Simulation summary

| Compound | Space group | System | Method | Remark | Result | observed |
|---|---|---|---|---|---|---|
| tetragonal HfSnS₄ | I-4, #82 | - | r2SCAN meta-GGA | - | lattice constant a 5.835 Å; lattice constant c 10.38 Å; density 4.000 g/cm³; mean distance to the nearest neighbour 2.399 Å | - |
| monoclinic AsH | Cm, #8 | - | HSE06+D3(BJ) | - | volume 15.0 Å³ per atom | - |
| B2 CoHf | Pm-3m, #221 | - | PET-OMat-S (machine-learned potential) | - | volume 15.7 Å³ per atom | volume = 15.84 Å³/atom (diffraction) |
| orthorhombic BaCdF₄ | Cmc2₁, #36 | - | r2SCAN+D3(BJ)-ATM | - | calculated band gap 4.62 eV | - |
| tetragonal Sr₂Cr₃As₂O₂ | I-4m2, #119 | (001) in-plane biaxial strain of -3% | r2SCAN meta-GGA | - | strain normal to the (001) plane 4.008 % | - |
| triclinic AsSe₂S₃F | P1, #1 | - | DFT-LDA | doubtful | electron effective mass 0.76 electron masses | - |
| layered hexagonal MgMoN₂ | - | - | HSE06 hybrid DFT | - | calculated smallest direct gap 2.401 eV | - |
| tetragonal HfCoGe₂ | P4/nmm, #129 | +4.5% biaxial (110) strain at constant perpendicular cell length | DFT (PBEsol) | - | lowest optical phonon at the zone centre (negative if imaginary) 77.80 cm⁻¹ | - |
| orthorhombic Cu₂HgZrSe₂Te₂ | Fmm2, #42 | (100) in-plane biaxial strain of +1% | DFT (PBEsol) | - | lowest optical phonon at the zone centre (negative if imaginary) 22.39 cm⁻¹ | - |
| trigonal Mg₂Zn₄Se₅Te | P3, #143 | - | PET-MAD-S 1.6 (machine-learned potential) | - | volume 24.9 Å³ per atom | - |
| orthorhombic MnCoNi₄ | Pmm2, #25 | pressurized to 20 GPa | DFT (PBEsol) | - | volume 9.7 Å³ per atom | - |
| monoclinic In₃YSb₂Se₆ | Cm, #8 | - | DFT-LDA | doubtful | electron effective mass 0.27 electron masses | - |
| tetragonal CaScP | P4/nmm, #129 | - | DFT (PBEsol) | - | lowest optical phonon at the zone centre (negative if imaginary) 108.8 cm⁻¹; resistivity from phonons at 300 K (in the basal plane) 79.16 μΩ cm; resistivity from phonons at 300 K (along c) 125.0 μΩ cm; electron-phonon coupling constant λ 0.524; electrons' mean free path at 300 K 3.421 nm | - |
| TlPbBr3 | R3c | - | SevenNet-l3i5 (machine-learned potential) | - | volume 40.4 Å³ per atom | - |
| orthorhombic VGe₂ | Fddd, #70 | - | r2SCAN meta-GGA | - | lowest optical phonon at the zone centre (negative if imaginary) 103.4 cm⁻¹ | - |
| orthorhombic Cu₂GeSSe₂ | Cmc2₁, #36 | +2.4% biaxial (010) strain at constant perpendicular cell length | r2SCAN meta-GGA | doubtful: the gap is so narrow that the bands may be crossed or inverted | calculated band gap 0.14 eV | - |
| PdPtGe2 | Pmn21 | - | rSCAN | doubtful: it includes the strain energy of another functional's geometry | formation energy -0.46 eV per atom | - |
| NaBaBO3 | C2/m | - | r2SCAN meta-GGA | - | lattice constant a 9.570 Å; lattice constant b 5.561 Å; lattice constant c 6.154 Å; density 4.500 g/cm³; mean distance to the nearest neighbour 1.776 Å; β of the conventional cell 99.02 ° | a = 9.561, b = 5.561, c = 6.173 Å (diffraction, on the paper's own axes) |
| hexagonal SiGe | P6₃mc, #186 | - | Tersoff (force field) | - | lowest optical phonon at the zone centre (negative if imaginary) 86.81 cm⁻¹ | - |
| trigonal In₄Bi | P-3m1, #164 | ε_[1-100] = +1.6%, uniaxial | PBEsol+D3 | - | density of states within about 0.2 eV of the Fermi level 0.440 states/eV per atom | - |
| tetragonal AuAlSe₂ | P4₂/m, #84 | - | PET-MAD-S 1.6 (machine-learned potential) | - | formation energy -0.63 eV per atom | - |
| tetragonal LaScPd₂ | P4/mmm, #123 | - | r2SCAN meta-GGA | - | resistivity times mean free path, ρλ (in the basal plane) 8.123 10⁻¹⁶ Ω m²; resistivity times mean free path, ρλ (along c) 10.81 10⁻¹⁶ Ω m² | - |
| monoclinic In₃AlSbPAs₂ | Cm, #8 | - | PET-MAD-S 1.6 (machine-learned potential) | without LO-TO splitting | highest zone-center phonon 357 cm⁻¹ | - |
| hexagonal ZnTe | P6₃mc, #186 | ε_[0001] = +1.5%, uniaxial | PBEsol on HSE06 bands with spin–orbit coupling | - | electron mobility at 300 K (mean over directions) 1137 cm²/(V s); electron mobility at 300 K (along the stress) 1309 cm²/(V s); electron mobility at 300 K (across the stress, on average) 1050 cm²/(V s); hole mobility at 300 K (mean over directions) 183.1 cm²/(V s); hole mobility at 300 K (along the stress) 88.98 cm²/(V s); hole mobility at 300 K (across the stress, on average) 230.1 cm²/(V s) | unstrained ZnTe (F-43m): hole mobility = 75 cm²/(V s) (300 K, Hall mobility, Hall effect); unstrained ZnTe (zincblende, F-43m): electron mobility = 340 cm²/(V s) (300 K) |